Calculated properties

Cd7Si (P4/mmm, #123), -0.5% axial strain in the [001] direction | DFT-PBEsol | density 8.278 g/cm³ | mean transverse strain 0.144 %
Al2PAs (F-43m, #216) | MACE-MPA-0 (machine-learned potential) | shear modulus (Hill average) 38.55 GPa | Young's modulus (Hill average) 101.3 GPa | elastic constant C11 122.0 GPa | elastic constant C12 75.10 GPa | elastic constant C44 53.80 GPa
AuZn2 (I4/mmm, #139) | DFT-PBEsol | density of states within about 0.2 eV of the Fermi level 0.260 states/eV per atom | mean Fermi velocity 11.96 10⁵ m/s
LuTlAsCl, two-dimensional crystal | DFT-PBEsol | lattice constant a 3.973 Å | mean distance to the nearest neighbour 2.794 Å | height between the outermost atoms 4.887 Å
AgAlO2 (Pna21), +2.4% biaxial strain in the (010) plane, other dimensions held | WC | energy relative to the unstrained cell 10.95 meV/atom | mean in-plane stress, positive in tension 5.519 GPa
Ge2ScSb3Se8 (C222) | DFT-PBEsol | energy of formation -0.41 eV per atom
Hf3TiN4 (Pmm2, #25), -2.25% axial strain in the [001] direction | PET-OMat-S (machine-learned potential) | energy relative to the unstrained cell 7.595 meV/atom | uniaxial stress, positive in tension -9.464 GPa
Ti2CoCu (P4/mmm, #123), +2% (100) biaxial strain | SevenNet-0 (machine-learned potential) | volume 13.6 Å³ per atom
alpha-CsCl (Pm-3m, #221), -1.5% (001) biaxial strain | hybrid DFT (HSE06) | calculated smallest direct gap 6.787 eV [expt.: unstrained CsCl (Pm-3m): band gap 8.3 eV]
ZrVC2 (R-3m, #166) | DFT-PBEsol | lattice constant a 3.116 Å | lattice constant c 15.21 Å | density 6.473 g/cm³ | mean distance to the nearest neighbour 2.166 Å
AuCuIn8 (C222) | PET-OMat-S (machine-learned potential) | energy of formation -0.05 eV per atom
InGaO3 (R-3, #148), +0.8% axial strain in the [0001] direction | DFT-PBE | calculated smallest direct gap 1.902 eV [expt.: unstrained InGaO3 (β-Ga2O3 type, C2/m): band gap 3.3 eV (approximate)]
ScPb2TaO6 (Pmm2, #25) | DFT (LDA) | calculated band gap 2.44 eV
Ba2TiSnO6 (Amm2, #38) | DFT-PBE (remark: doubtful: it includes the strain energy of another functional's geometry) | energy of formation -2.71 eV per atom
LiAgAuSn (F-43m) | optB88-vdW | density of states within about 0.2 eV of the Fermi level 0.230 states/eV per atom
cubic TiC, +2% (111) biaxial strain | PET-OMat-S (machine-learned potential) | energy relative to the unstrained cell 11.80 meV/atom | mean in-plane stress, positive in tension 9.129 GPa
Ti2CdPb (Pmmm), +0.75% biaxial strain in the (001) plane | DFT-PBE | volume 20.1 Å³ per atom
LuYAl2O6 (P4/mmm, #123), at a pressure of 8 GPa | DFT (r2SCAN) | volume 9.5 Å³ per atom
ZrN (P63/mmc, #194), P63/mmc starting geometry | DFT-PBE (remark: doubtful: it includes the strain energy of another functional's geometry) | energy of formation -1.71 eV per atom [expt.: ZrN (Fm-3m): formation enthalpy -87 kcal/mol (298 K)]
low quartz (SiO2) | DFT-PBE | static permittivity 4.6 [expt.: static permittivity 4.3 (quartz, single crystal, low frequency)]
VWO4 (Cmmm), on the lattice of NbWO4 | DFT-PBEsol | mean distance to the nearest neighbour 2.020 Å | mean distance from the V site to its 6 nearest neighbours 2.028 Å
Mo3VS8 (Imm2), +1% uniaxial strain along [001] | GFN1-xTB (tight binding) (remark: doubtful: it relaxed to a cell whose proportions differ from the given one's by over 8%) | calculated band gap 0.00 eV
In2GaSb3 (Imm2, #44), +3.6% axial strain in the [100] direction | PET-OMat-S (machine-learned potential) | volume 34.8 Å³ per atom
In4SeS3 (P-3m1), +1% biaxial strain in the (0001) plane | r2SCAN+D3(BJ) | lattice constant a 3.948 Å | lattice constant c 32.68 Å | density 4.777 g/cm³ | mean distance to the nearest neighbour 2.561 Å | shortest distance from S to its first shell of neighbours 2.539 Å | longest distance from S to its first shell of neighbours 2.539 Å
PtFe3 (P4/mmm, #123) | PW91 | net moment 2.09 μB per atom [expt.: Fe0.75Pt0.25 (Pm-3m): saturation moment per atom 2.15 μB]
InGa3Se3S (P3m1) | DFT (LDA) | volume 24.0 Å³ per atom
NaBiSe2 (Imma, #74) | PET-OMat-S (machine-learned potential) | shear modulus (Hill average) 21.49 GPa | Young's modulus (Hill average) 53.50 GPa | highest zone-centre vibration of the computed cell 171.2 cm⁻¹ | energy relative to the R-3m order 61.65 meV/atom | Poisson's ratio (Hill average) 0.245 | longitudinal speed of sound in a polycrystal 3.255 km/s
ZnNiO2 (R-3m) | DFT-PBE | density 6.657 g/cm³ | mean distance to the nearest neighbour 2.128 Å | lattice constant a 3.025 Å | lattice constant c 14.74 Å | mean distance from the Zn site to its 6 nearest neighbours 2.149 Å
BiP (P-6m2, #187) | PBE+D3(BJ) | energy of formation 0.23 eV per atom
Hf2HF (P-4m2), at 6 GPa | DFT-PBE | lattice constant a 3.206 Å | density 11.65 g/cm³
BeAl (P-6m2), at 12 GPa | rev-vdW-DF2 | density of states within about 0.2 eV of the Fermi level 0.383 states/eV per atom | mean Fermi velocity 11.37 10⁵ m/s
Cu2AlGaO4 (P-3m1, #164), -0.8% (10-10) biaxial strain | DFT-PBE (remark: doubtful) | hole mass (harmonic mean over directions) 6.475 m_e